With DFT-HSE06, we obtain for a BaCuSeF(100) slab [P4/nmm] (BaCuSeF-terminated, with BaCuSeF beneath, from the bulk band edges) an ionization potential of 3.8 eV. As measured, BaCuSeF (P4/nmm) has an ionisation energy of 5.17 eV (film, XPS/UPS).